Simulation summary

Task: estimate the HISS result for HgMnS2 in #156.
Answer: largest local magnetic moment (spin contribution) 4.580 Bohr magnetons

Q: What does LDA+U give for FeCsF6 in #166 (at the lattice parameters of CsOsF6)?
A: The largest local magnetic moment (spin contribution) is 2.644 Bohr magnetons.

Q: What does LDA (VWN) give for TbNaO2 in #141 (biaxially strained by +1% in the (001) plane)?
A: The largest local magnetic moment (spin contribution) is 5.885 Bohr magnetons.

Task: estimate the HSE06 result for GdLi3As2 in #164.
Answer: largest local magnetic moment (spin contribution) 7.070 Bohr magnetons

Q: What does r2SCAN+rVV10 give for RuLaBa2O6 in #2 (remark: not the ground state)?
A: The largest local magnetic moment (spin contribution) is 1.812 Bohr magnetons.
Experiment gives RuLaBa2O6 (P-1) an ordered moment of 1.96 μB (powder, for Ru, neutron diffraction).

Q: What does HSE06 give for Re2NiO8 in #164 (biaxially strained by +1% in the (0001) plane)?
A: The largest local magnetic moment (spin contribution) is 1.769 Bohr magnetons.

Q: What does HSE06 give for MnAgCuSiTe4 in #82 (at the lattice parameters of CuAgHgSiTe4)?
A: The largest local magnetic moment (spin contribution) is 4.675 Bohr magnetons.

Task: estimate the HISS result for CuSn2O2Cl2 in #12.
Answer: largest local magnetic moment (spin contribution) 0.768 Bohr magnetons